tetragonal AgZnGaS3 [I-42d, tetragonal], (106) surface; r²SCAN+rVV10; surface energy: 0.68 J/m2
monoclinic Ir3Si5 [P21/c, monoclinic], interstitial lithium; r²SCAN, against HSE06's band edges; defect's donor level, below the conduction-band bottom: 0.19 eV; defect's acceptor level, above the valence-band top: 1.31 eV; defect's deepest level, from the nearer band edge: 0.19 eV
orthorhombic Ru4ZnP2 [Pnma, orthorhombic]; r²SCAN; density: 9.47 g/cm³; energy above competing phases: -10 meV/atom; cohesive energy: 5.23 eV/atom; states at Fermi level: 0.17 per eV per atom
monoclinic ScSb15O24 [Pm, monoclinic]; DD-r²SCANH with spin-orbit coupling; excess of the least direct gap over the band gap by DD-r2SCANH: 0.06 eV
trigonal MnGe2I6 [P-31m, trigonal]; r²SCAN+rVV10; density: 5.09 g/cm³; energy above competing phases: 0 meV/atom; cohesive energy: 2.73 eV/atom
trigonal PtS2 (platinum(IV) sulfide) [P-3m1, trigonal], interstitial zinc; the study of a defect (r²SCAN+rVV10, against HSE06's band edges); defect's formation energy in mid-gap, under the growth that favours it: 2.57 eV; interstitial's formation energy in mid-gap, from its element: 0.91 eV
CsCl-type VRu; r²SCAN; computed band gap: 0.00 eV; vs experimental value: band gap = 0 eV (CsCl type, a metal, no gap)
monoclinic BiInTe [C2/m, monoclinic]; r²SCAN+rVV10; net magnetic moment: 0.00 μB/atom
tetragonal NiRh3Al4 [P4/mmm, tetragonal]; r²SCAN; shear modulus: 99 GPa; Young's modulus: 257 GPa
Ca12Fe8Zr7TiSi4O48 [P-1], gap: own, wavelength: 589, thickness: 500; r²SCAN+U; computed height of the onset of absorption above the band gap: 0.10 eV; computed Kane energy of the transition across the least direct gap: 0.02 eV; refractive index at 589 nm: 2.09; birefringence at 589 nm: 0.023
hexagonal La7Ge3 [P63mc, hexagonal]; r²SCAN; density: 6.14 g/cm³; energy above competing phases: -14 meV/atom; cohesive energy: 4.61 eV/atom; states at Fermi level: 0.45 per eV per atom
hexagonal Ta5Si3B [P63/mcm, hexagonal], (21-30) surface; r²SCAN; surface energy: 2.53 J/m2
triclinic ZnSnF4 [P-1, triclinic]; r²SCAN+rVV10; shear modulus: 30 GPa; Young's modulus: 74 GPa
BaZn(BO3)F [P-6]; r²SCAN+rVV10; formation energy: -2.85 eV/atom
orthorhombic Au2GeO3 [P212121, orthorhombic]; r²SCAN; net magnetic moment: 0.00 μB/atom
cubic ordered ZnSe0.75S0.25 [P-43m, cubic]; r²SCAN+rVV10; mean surface energy of the equilibrium shape: 0.58 J/m²; share of the equilibrium shape on its main form of face: 99 %; flatness of the equilibrium shape: 1; elongation of the equilibrium shape: 1; sphericity of the equilibrium shape: 0.909; formation energy of a 5 nm particle: -0.754 eV per atom
hexagonal Ti2SiC [P63/mmc, hexagonal], interstitial sodium; r²SCAN; change of the cell's net moment with one Na atom added: 0.00 μB
tetragonal Sc2NbN3 [I4/mmm, tetragonal], (110) surface; r²SCAN (remark: on (110), N next to Nb, H to N and Nb); barrier to splitting adsorbed NH3 in r2SCAN: 0.60 eV; transition-state energy for splitting NH3 in r2SCAN: -0.116 eV
PbSb2O6-type calcium metaantimonate [P-31m, trigonal]; r²SCAN; density: 5.23 g/cm³; energy above competing phases: -78 meV/atom; cohesive energy: 4.76 eV/atom
rhombohedral Ca4RuO6 [R-3c, rhombohedral], (11-20) surface; RPBE; adsorption energy of O by RPBE: 1.64 eV; adsorption energy of Cl by RPBE: -1.35 eV; adsorption energy of O less that of Cl by RPBE: 2.98 eV
orthorhombic Sc3HgS [Pnma, orthorhombic], (201) surface; r²SCAN+rVV10; work function: 3.31 eV
LiTaO3 [Pnma]; HSE06; computed least direct gap: 4.27 eV; computed band gap with spin-orbit coupling: 4.27 eV; vs experimental value: LiTaO3 (R3c): smallest direct gap = 4.9 eV (298 K), band gap = 4.5 eV (UV absorption edge)
tetragonal ordered Hg0.75Zn0.25Se [I-42m, tetragonal]; HSE06; computed least direct gap: 0.39 eV
LuCl3 [P63/mmc]; G0W0@r²SCAN; computed excess of the least direct gap over the band gap by G0W0, before the exciton: 0.00 eV